We ran PBEsol on Zn2MgO3 (R3, No. 146) (under biaxial strain of +2.4% in the (0001) plane) and found that its lattice constant a is 5.768 Å, its lattice constant c is 15.08 Å, its density is 4.656 g/cm³, its mean distance to the nearest neighbour is 1.988 Å, its shortest distance from Mg to its first shell of neighbours is 1.985 Å and its longest distance from Mg to its first shell of neighbours is 2.003 Å.
When MgPbZnS3 (Imm2) (at 4 GPa) is calculated with PBE, the lattice constant a is 3.721 Å, the lattice constant b is 5.568 Å, the lattice constant c is 11.38 Å, the density is 5.535 g/cm³, the mean distance to the nearest neighbour is 2.551 Å and the shortest distance from Mg to its first shell of neighbours is 2.518 Å.
We ran r2SCAN on Co7Ni (Pmm2) (+0.75% biaxial strain in the (001) plane) and found that its lattice constant a is 4.031 Å, its lattice constant b is 4.986 Å, its lattice constant c is 4.253 Å, its density is 9.155 g/cm³, its mean distance to the nearest neighbour is 2.457 Å and its shortest distance from Ni to its first shell of neighbours is 2.463 Å.
We ran PBEsol on Mn2Ti (P63/mmc, No. 194) and found that its lattice constant a is 4.671 Å, its lattice constant c is 7.724 Å, its density is 7.179 g/cm³ and its mean distance to the nearest neighbour is 2.440 Å. In the lab, it shows a = 4.82, c = 7.915 Å (diffraction).
We ran PBEsol on MgZnPI (P3m1) and found that its lattice constant a is 4.275 Å, its lattice constant c is 7.027 Å, its density is 3.697 g/cm³, its mean distance to the nearest neighbour is 2.442 Å, its shortest distance from Zn to its first shell of neighbours is 2.223 Å and its longest distance from Zn to its first shell of neighbours is 2.223 Å.
When InBNSb (P3m1, No. 156) is calculated with r2SCAN, the lattice constant a is 3.621 Å, the lattice constant c is 6.129 Å, the density is 6.238 g/cm³, the mean distance to the nearest neighbour is 1.901 Å, the shortest distance from Sb to its first shell of neighbours is 2.308 Å and the longest distance from Sb to its first shell of neighbours is 2.308 Å.
We ran r2SCAN on GaIn3P2As2 (Pmm2, No. 25) and found that its lattice constant a is 4.153 Å, its lattice constant b is 8.354 Å, its lattice constant c is 5.898 Å, its density is 5.079 g/cm³ and its mean distance to the nearest neighbour is 2.499 Å.
When Mo2STe3 (P3m1, No. 156) is calculated with rev-vdW-DF2, the lattice constant a is 3.439 Å, the lattice constant c is 13.61 Å, the density is 7.230 g/cm³ and the mean distance to the nearest neighbour is 2.632 Å.
We ran PBE on MoWCr2N4 (P3m1, No. 156) (under biaxial strain of +1.6% in the (0001) plane) and found that its lattice constant a is 2.825 Å, its lattice constant c is 21.72 Å, its density is 9.732 g/cm³, its mean distance to the nearest neighbour is 2.100 Å, its shortest distance from N to its first shell of neighbours is 2.054 Å and its longest distance from N to its first shell of neighbours is 2.213 Å.
When ZnMgO2 (P3m1, No. 156) (under biaxial strain of +0.75% in the (11-20) plane) is calculated with PBE, the lattice constant a is 3.312 Å, the lattice constant c is 5.247 Å, the density is 4.083 g/cm³, the mean distance to the nearest neighbour is 2.000 Å, the shortest distance from O to its first shell of neighbours is 1.989 Å and the longest distance from O to its first shell of neighbours is 2.014 Å.
We ran r²SCAN+D3(BJ) on Mo2Se3Te (Imm2, No. 44) (under biaxial strain of -3% in the (010) plane) and found that its lattice constant a is 3.259 Å, its lattice constant b is 27.12 Å, its lattice constant c is 5.636 Å, its density is 7.419 g/cm³, its mean distance to the nearest neighbour is 2.541 Å and its shortest distance from Se to its first shell of neighbours is 2.506 Å.
We ran PBEsol on SnAl2PbO6 (P4/mmm, No. 123) (at 1.5 GPa) and found that its lattice constant a is 3.740 Å, its lattice constant c is 7.366 Å, its density is 7.669 g/cm³, its mean distance to the nearest neighbour is 1.994 Å and its mean distance from the Al site to its 6 nearest neighbours is 1.865 Å.